DFT results

Crystal	Symmetry	System	Theory	Result
perovskite SrTaO2N	I4/mcm	-	HSE06 with spin-orbit coupling where it matters, over all directions	CBM effective mass 0.43 mₑ
VTbO4	I41/amd	pH: 7	a Pourbaix diagram (r²SCAN, with tabulated energies of ions and oxides)	aqueous decomposition free energy ΔG_pbx at 1.23 V and pH 7 0.00 eV atom⁻¹; atomic fraction lost to dissolution or gas evolution at pH 7 and 1.23 V (excluding O and H) 0.00 %; volume of oxygen-bearing solid decomposition products relative to the original volume at 1.23 V and pH 7 0.0